Simulation summary

Q: What does HSE06 give for rutile SnO2 (P42/mnm) (+1.2% shear strain between [001] and [110]) (remark: without LO-TO splitting)?
A: The highest zone-center phonon frequency is 776 cm-1.
As measured, unstrained SnO2 (rutile, P42/mnm) has a highest zone-centre phonon of 779.5 cm⁻¹ (powder, 80 K, Raman spectroscopy).